Calculated properties

| crystal | space group | system | observed | method | remark | result |
|---|---|---|---|---|---|---|
| Sc4In3N7 | #139 | at 3 gigapascals | - | r2SCAN | - | lattice constant a 3.220 Å; lattice constant c 31.97 Å; density 6.236 g/cm³; mean distance to the nearest neighbour 2.233 Å; shortest distance from In to its first shell of neighbours 2.277 Å; longest distance from In to its first shell of neighbours 2.342 Å |
| RuCu2O5 | #107 | - | - | r2SCAN+D3(BJ) | - | lattice constant a 5.385 Å; lattice constant c 8.830 Å; density 3.996 g/cm³; mean distance to the nearest neighbour 1.841 Å |
| SnS2 | #166 | at 3 gigapascals | SnS2 (rhombohedral R-3m) at ambient pressure: a = 3.64, c = 53 Å; SnS2 (α) at ambient pressure: density = 4.5 g/cm³ | r2SCAN+D3(BJ) | - | lattice constant a 3.621 Å; lattice constant c 50.54 Å; density 4.761 g/cm³; mean distance to the nearest neighbour 2.550 Å; shortest distance from S to its first shell of neighbours 2.550 Å; longest distance from S to its first shell of neighbours 2.551 Å |
| CaBiSe2Br | #12 | - | - | r2SCAN | - | lattice constant a 13.94 Å; lattice constant b 4.177 Å; lattice constant c 10.56 Å; density 5.261 g/cm³; mean distance to the nearest neighbour 2.810 Å; β of the conventional cell 91.93 ° |
| AgCu4CoSn2 | #25 | (010)-plane biaxial strain: -1% | - | r2SCAN | - | lattice constant a 4.267 Å; lattice constant b 5.800 Å; lattice constant c 4.826 Å; density 9.154 g/cm³; mean distance to the nearest neighbour 2.648 Å; shortest distance from Sn to its first shell of neighbours 2.668 Å |
| V4C3 | #166 | - | a = 2.917, c = 27.83 Å (ζ, single crystal, hexagonal cell, carbon-deficient) | r2SCAN | - | lattice constant a 2.908 Å; lattice constant c 27.86 Å; density 5.854 g/cm³; mean distance to the nearest neighbour 2.028 Å |
| SrPdCu4 | P-6m2 | - | - | r2SCAN | - | lattice constant a 5.234 Å; lattice constant c 4.112 Å; density 7.628 g/cm³; mean distance to the nearest neighbour 2.618 Å; shortest distance from Pd to its first shell of neighbours 2.577 Å; longest distance from Pd to its first shell of neighbours 2.577 Å |
| zinc-blende HgTe | - | - | a = 6.453 Å, density = 8.0855 g/cm³ (coloradoite, X-ray) | PBEsol | - | lattice constant a 6.512 Å; density 7.894 g/cm³; mean distance to the nearest neighbour 2.820 Å |
| Hf3TiS4Se4 | P-3m1 | +0.5% biaxial strain in the (0001) plane | - | r2SCAN+D3(BJ) | - | lattice constant a 3.653 Å; lattice constant c 23.93 Å; density 6.170 g/cm³; mean distance to the nearest neighbour 2.575 Å; shortest distance from Se to its first shell of neighbours 2.573 Å; longest distance from Se to its first shell of neighbours 2.642 Å |
| CaCuBi | #129 | - | - | r2SCAN | - | lattice constant a 4.578 Å; lattice constant c 6.975 Å; density 7.102 g/cm³; mean distance to the nearest neighbour 2.894 Å |
| NiCuAl4 | #156 | - | - | r2SCAN | - | lattice constant a 2.775 Å; lattice constant c 12.41 Å; density 4.619 g/cm³; mean distance to the nearest neighbour 2.549 Å; shortest distance from Ni to its first shell of neighbours 2.452 Å; longest distance from Ni to its first shell of neighbours 2.775 Å |
| Ag7In | Fmmm | - | - | r2SCAN | - | lattice constant a 5.884 Å; lattice constant b 8.255 Å; lattice constant c 11.72 Å; density 10.15 g/cm³; mean distance to the nearest neighbour 2.907 Å |
| Cu2SiSe2S | #36 | - | - | r2SCAN | - | lattice constant a 11.43 Å; lattice constant b 6.578 Å; lattice constant c 6.223 Å; density 4.901 g/cm³; mean distance to the nearest neighbour 2.243 Å |
| CaCu2Al | #166 | - | - | r2SCAN | - | lattice constant a 4.223 Å; lattice constant c 14.98 Å; density 4.182 g/cm³; mean distance to the nearest neighbour 2.562 Å |
| Ir3Fe | #63 | (001)-plane biaxial strain: +2% | unstrained Ir3Fe (chengdeite, Pm-3m): density = 19.3 g/cm³ (X-ray density) | PBEsol | - | lattice constant a 5.487 Å; lattice constant b 9.483 Å; lattice constant c 4.210 Å; density 19.18 g/cm³; mean distance to the nearest neighbour 2.611 Å; shortest distance from Ir to its first shell of neighbours 2.610 Å |
| gamma-glycine (C2H5NO2) | - | at 4 gigapascals | C2H5NO2 (P31) at ambient pressure: a = 7.011, c = 5.484 Å (153 K, diffraction) | HSE06+D3 | - | lattice constant a 6.687 Å; lattice constant c 5.345 Å; density 1.807 g/cm³; mean distance to the nearest neighbour 1.116 Å; shortest distance from H to its first shell of neighbours 1.032 Å; longest distance from H to its first shell of neighbours 1.088 Å |
| Dy2CuGa | #123 | uniaxial strain ε = -0.75% along [001] | - | PBEsol | not the ground state | lattice constant a 3.461 Å; lattice constant c 7.003 Å; density 9.069 g/cm³; mean distance to the nearest neighbour 2.991 Å; shortest distance from Cu to its first shell of neighbours 2.971 Å; longest distance from Cu to its first shell of neighbours 2.971 Å |
| Rh8Ge | #139 | - | - | r2SCAN | - | lattice constant a 8.061 Å; lattice constant c 3.817 Å; density 11.99 g/cm³; mean distance to the nearest neighbour 2.685 Å; shortest distance from Ge to its first shell of neighbours 2.684 Å; longest distance from Ge to its first shell of neighbours 2.694 Å |
| Sr2IrPtGa4 | Amm2 | - | - | r2SCAN | - | lattice constant a 7.383 Å; lattice constant b 4.159 Å; lattice constant c 11.26 Å; density 8.080 g/cm³; mean distance to the nearest neighbour 2.690 Å; shortest distance from Ir to its first shell of neighbours 2.556 Å |
| CdGeBr4 | #12 | - | - | rev-vdW-DF2 | - | lattice constant a 14.37 Å; lattice constant b 4.015 Å; lattice constant c 6.969 Å; density 4.761 g/cm³; mean distance to the nearest neighbour 2.812 Å; β of the conventional cell 118.9 ° |
| PdSn4 | #68 | - | a = 6.442, b = 11.445, c = 6.389 Å (diffraction, on the paper's own axes) | r2SCAN | - | lattice constant a 6.483 Å; lattice constant b 11.67 Å; lattice constant c 6.398 Å; density 7.978 g/cm³; mean distance to the nearest neighbour 2.800 Å; shortest distance from Sn to its first shell of neighbours 2.800 Å |
| IrAlO4 | #109 | uniaxial strain ε = +1% along [110] | - | r2SCAN | - | lattice constant a 6.282 Å; lattice constant c 5.972 Å; density 7.983 g/cm³; mean distance to the nearest neighbour 1.891 Å; shortest distance from Ir to its first shell of neighbours 1.922 Å; longest distance from Ir to its first shell of neighbours 1.980 Å |
| Cu3Fe2Co | #6 | - | - | PBEsol | - | lattice constant a 2.446 Å; lattice constant b 4.121 Å; lattice constant c 6.742 Å; density 8.897 g/cm³; mean distance to the nearest neighbour 2.437 Å; β of the conventional cell 97.22 ° |
| CSi4 | #44 | (001)-plane biaxial strain: +1.5% | - | r2SCAN | - | lattice constant a 3.552 Å; lattice constant b 17.89 Å; lattice constant c 4.990 Å; density 2.604 g/cm³; mean distance to the nearest neighbour 2.063 Å; shortest distance from C to its first shell of neighbours 1.921 Å |
| TaNbZn4Tl2 | P4/mmm | -1% biaxial strain in the (110) plane | - | r2SCAN | - | lattice constant a 4.117 Å; lattice constant c 15.93 Å; density 11.62 g/cm³; mean distance to the nearest neighbour 2.859 Å; shortest distance from Ta to its first shell of neighbours 2.855 Å; longest distance from Ta to its first shell of neighbours 2.936 Å |
| TiMn2S6 | #12 | at 1 gigapascals | - | rev-vdW-DF2 | - | lattice constant a 14.57 Å; lattice constant b 3.290 Å; lattice constant c 6.928 Å; density 3.671 g/cm³; mean distance to the nearest neighbour 2.326 Å; shortest distance from Ti to its first shell of neighbours 2.403 Å |
| CdMgSe2 | #156 | - | - | r2SCAN | - | lattice constant a 4.279 Å; lattice constant c 27.80 Å; density 4.440 g/cm³; mean distance to the nearest neighbour 2.599 Å; shortest distance from Mg to its first shell of neighbours 2.574 Å; longest distance from Mg to its first shell of neighbours 2.591 Å |
| CH4N2O | #129 | - | c = 5.57 Å (tetragonal, 298 K), density = 1.342 g/cm³ (tetragonal) | r2SCAN+D3(BJ) | - | lattice constant a 4.964 Å; lattice constant c 5.542 Å; density 1.460 g/cm³; mean distance to the nearest neighbour 1.097 Å |
| Cu2In3Sn | #65 | - | - | r2SCAN | - | lattice constant a 4.282 Å; lattice constant b 14.28 Å; lattice constant c 4.180 Å; density 7.668 g/cm³; mean distance to the nearest neighbour 2.738 Å |
| Ta2TiWCo8 | P-4m2 | at 6 GPa | - | r2SCAN | - | lattice constant a 4.708 Å; lattice constant c 6.649 Å; density 12.00 g/cm³; mean distance to the nearest neighbour 2.472 Å; shortest distance from Co to its first shell of neighbours 2.341 Å; longest distance from Co to its first shell of neighbours 2.367 Å |
| TaPd6Zn | #123 | - | - | r2SCAN | - | lattice constant a 3.921 Å; lattice constant c 7.742 Å; density 12.35 g/cm³; mean distance to the nearest neighbour 2.746 Å; shortest distance from Zn to its first shell of neighbours 2.772 Å; longest distance from Zn to its first shell of neighbours 2.772 Å |
| Rb3NbO4 | #121 | - | - | HSE06 | - | lattice constant a 5.944 Å; lattice constant c 11.14 Å; density 3.489 g/cm³; mean distance to the nearest neighbour 2.212 Å |